Calculated properties

crystal, symmetry, case, functional, remark, result, measured
rhombohedral Mg5Au, R32, "neutral missing magnesium atom (next to 2 Au and 10 Mg), simulation box of 24 atoms", DFT-PBE, -, electronic density of states near the Fermi level (within about 0.4 eV) 0.374 states/eV per atom, -
monoclinic HfZrS2Te2, Pm, "arsenic-on-sulfur substitution (site 2 of 4), 25% As substitution", DFT-r2SCAN, -, electronic density of states near the Fermi level (within about 0.4 eV) 0.249 states/eV per atom, -
β-InSe, -, "2D sheet, 2 ML", PBE+D4+SOC, -, calculated band gap 1.1 eV, "InSe (P63/mmc): band gap = 1.34 eV (as the energy of the lowest free exciton, at 17 K, by optical absorption, on a single crystal)"
CdI2-type HfSe2, -, "2D sheet, 4 ML", PBE+D3(BJ), -, CBM depth below vacuum 5.1 eV, -
argutite (GeO2), -, "(100) slab, thickness t = 17.7 Å", rigid-ion Morse (force field), -, surface energy γ 2.1 J m⁻², -
trigonal Al2TeSe, P3m1, "iodine-on-tellurium substitution (site 1 of 2), on 1 of 8 sublattice sites", rev-vdW-DF2, "doubtful: the moment doesn't fit the electron count, so bands are partly filled on this k-mesh", M_tot per cell 0.778 μ_B; largest on-site spin moment 0.041 μ_B, -
orthorhombic Ir5CoAl6, Cmmm, "neutral missing aluminum atom (next to 6 Al, 1 Co and 7 Ir), 36-atom supercell, referenced to the pure elements", DFT-PBE, -, ΔE_f 2.2 eV, -
monoclinic Fe2Co2Ni, C2/m, -, DFT-PBE, -, minimum nearest-neighbour distance 2.458 Å, -
zinc-blende InN (110) surface, -, thickness t = 14.1 Å, DFT-PBEsol, -, average nearest-neighbour interatomic distance 2.130 Å; extent of the slab's atomic coordinates along the surface normal 12.46 Å; minimum nearest-neighbour distance 2.061 Å, -
AlB2N2P, Imm2, "(100) surface, 6.7 Å film", PBE+D3, -, IP 4.3 eV, -
beta-MoB2, R-3m, "neutral missing molybdenum atom, 24-atom supercell, Mo-rich conditions", SevenNet-l3i5 (machine-learned potential), -, ΔE_f 3.4 eV, -
rhombohedral CdHgZn3S5 (11-20) surface, R3m, thickness t = 7.8 Å, DFT-r2SCAN, doubtful: it includes the strain energy of another functional's geometry, surface energy γ 0.4 J m⁻², -
Ge2TeSe, Pmc21, -, rev-vdW-DF2, without LO-TO splitting, highest phonon wavenumber at q = 0 (without LO–TO splitting) 203 cm⁻¹, -
monoclinic CSi7 (010) surface, Cm, thickness t = 7.3 Å, DFT-PBEsol, -, surface energy γ 1.3 J m⁻², -
HfTaSi, Fmmm, "(110) surface, 6.7 Å film", DFT-PBE, -, electronic density of states near the Fermi level (within about 0.2 eV) 0.995 states/eV per atom, -
TaZrCN, P4/mmm, "S substituting for N, 1 in 8", DFT-PBEsol, -, electronic density of states near the Fermi level (within about 0.4 eV) 0.324 states/eV per atom, -